Computed values

compound & space group & system & method & remark & result & experiment \\
\hline
wurtzite magnesium selenide & P6$_3$mc & - & GGA-PBEsol & - & G$_{VRH}$ 14.45 GPa; E$_{VRH}$ 39.39 GPa; single-crystal elastic constant C11 69.15 GPa; single-crystal elastic constant C12 41.16 GPa; single-crystal elastic constant C13 35.81 GPa & - \\
CdGe$_2$HgSr$_4$ & R$\bar{3}$m & - & PET-MAD-S 1.6 (machine-learned potential) & - & G$_{VRH}$ 24.95 GPa; E$_{VRH}$ 60.21 GPa; single-crystal elastic constant C11 68.05 GPa; single-crystal elastic constant C12 17.61 GPa; single-crystal elastic constant C13 16.86 GPa; single-crystal elastic constant C33 69.05 GPa & - \\
copper(I) sulfide & Pn$\bar{3}$m & - & revPBE & - & G$_{VRH}$ 1.31 GPa; E$_{VRH}$ 3.90 GPa; single-crystal elastic constant C11 57.24 GPa; single-crystal elastic constant C12 55.63 GPa; single-crystal elastic constant C44 1.82 GPa & - \\
trigonal indium gallium aluminum oxide (In$_2$GaAlO$_4$) & P$\bar{3}$m1 & - & SevenNet-l3i5 (machine-learned potential) & - & G$_{VRH}$ 59.42 GPa; E$_{VRH}$ 151.6 GPa; single-crystal elastic constant C11 217.9 GPa; single-crystal elastic constant C12 83.99 GPa; single-crystal elastic constant C13 0.40 GPa; single-crystal elastic constant C33 421.0 GPa & - \\
CsCl-type FeTi & - & - & EAM (force field) & - & G$_{VRH}$ 55.60 GPa; E$_{VRH}$ 147.4 GPa; single-crystal elastic constant C11 175.2 GPa; single-crystal elastic constant C12 124.0 GPa; single-crystal elastic constant C44 92.83 GPa; VRH Poisson's ratio 0.326 & C11 310 GPa (B2 (CsCl type), ultrasonic resonance and velocity), C12 86 GPa (B2 (CsCl type), ultrasonic resonance and velocity), C44 74.9 GPa (B2 (CsCl type), ultrasonic resonance and velocity) \\
AsIn$_3$P$_2$ & P3m1 & - & LDA & - & G$_{VRH}$ 31.93 GPa; E$_{VRH}$ 82.70 GPa; single-crystal elastic constant C11 116.9 GPa; single-crystal elastic constant C12 46.01 GPa; single-crystal elastic constant C13 38.72 GPa & - \\
ordered GeS$_{0.5}$Se$_{1.5}$ & C2 & - & PET-MAD-S 1.6 (machine-learned potential) & - & G$_{VRH}$ 14.51 GPa; E$_{VRH}$ 35.62 GPa; VRH Poisson's ratio 0.227; longitudinal acoustic velocity (polycrystalline average) 3.118 km/s; polycrystalline transverse sound velocity 1.852 km/s; Debye temperature from elastic constants 203.3 K & - \\
CsCl-type RuSi & Pm$\bar{3}$m & - & GGA-PBEsol & - & G$_{VRH}$ 121.0 GPa; E$_{VRH}$ 316.9 GPa; single-crystal elastic constant C11 536.3 GPa; single-crystal elastic constant C12 147.5 GPa; single-crystal elastic constant C44 87.25 GPa; VRH Poisson's ratio 0.309 & - \\
Al$_3$N$_8$Y$_5$ & C2/m & - & PET-OMat-S (machine-learned potential) & - & G$_{VRH}$ 75.84 GPa; E$_{VRH}$ 184.2 GPa; VRH Poisson's ratio 0.215; longitudinal acoustic velocity (polycrystalline average) 6.392 km/s; polycrystalline transverse sound velocity 3.853 km/s; Debye temperature from elastic constants 540.1 K & - \\
BST50 & Fm$\bar{3}$m & - & r²SCAN+rVV10 & - & G$_{VRH}$ 123.1 GPa; E$_{VRH}$ 303.3 GPa; single-crystal elastic constant C11 341.9 GPa; single-crystal elastic constant C12 112.2 GPa; single-crystal elastic constant C44 128.8 GPa & - \\
ordered AlSe$_{0.5}$S$_{0.5}$ & Pmn2$_1$ & - & MACE-MPA-0 (machine-learned potential) & doubtful: it relaxed to a cell whose proportions differ from the given one's by over 8% & G$_{VRH}$ 16.37 GPa; E$_{VRH}$ 43.39 GPa; VRH Poisson's ratio 0.325; longitudinal acoustic velocity (polycrystalline average) 4.819 km/s; polycrystalline transverse sound velocity 2.452 km/s; Debye temperature from elastic constants 279.2 K & - \\
Al$_3$GaInN$_5$ & R3m & - & MACE-MPA-0 (machine-learned potential) & - & G$_{VRH}$ 91.22 GPa; E$_{VRH}$ 232.9 GPa; single-crystal elastic constant C11 320.6 GPa; single-crystal elastic constant C12 106.7 GPa; single-crystal elastic constant C13 81.43 GPa; single-crystal elastic constant C33 385.8 GPa & - \\
ordered RuGe$_{0.25}$Si$_{0.75}$ & R3 & - & PET-OMAD-S (machine-learned potential) & - & G$_{VRH}$ 86.11 GPa; E$_{VRH}$ 224.3 GPa; single-crystal elastic constant C11 322.8 GPa; single-crystal elastic constant C12 134.4 GPa; single-crystal elastic constant C13 113.9 GPa; single-crystal elastic constant C33 333.5 GPa & - \\
Zn$_3$Zr & Pm$\bar{3}$m & in the unit cell of TiZn$_3$ & SevenNet-0 (machine-learned potential) & - & G$_{VRH}$ 41.84 GPa; E$_{VRH}$ 113.9 GPa; single-crystal elastic constant C11 174.7 GPa; single-crystal elastic constant C12 117.8 GPa; single-crystal elastic constant C44 54.22 GPa; VRH Poisson's ratio 0.361 & - \\
germanium-III & - & - & PET-MAD-S 1.6 (machine-learned potential) & - & G$_{VRH}$ 42.21 GPa; E$_{VRH}$ 101.3 GPa; E − E$_{lonsdaleite}$ 183.6 meV per atom; VRH Poisson's ratio 0.200; Vickers hardness H$_V$ from an empirical formula 6.373 GPa; longitudinal acoustic velocity (polycrystalline average) 4.412 km/s & Ge (Fd-3m): shear modulus 54.5 GPa (isotropic aggregate from single-crystal data), Young's modulus 128 GPa, longitudinal speed of sound 5400 m/s; Ge (diamond cubic, Fd-3m): Poisson's ratio 0.278 (125 to 375 K); Ge (diamond, Fd-3m): Knoop hardness 780 kgf/mm² (300 K) \\
LaCeH6 & R-3m & - & PET-OMat-S (machine-learned potential) & - & G$_{VRH}$ 25.28 GPa; E$_{VRH}$ 67.79 GPa; single-crystal elastic constant C11 139.1 GPa; single-crystal elastic constant C12 46.73 GPa; single-crystal elastic constant C13 26.05 GPa; single-crystal elastic constant C33 161.9 GPa & - \\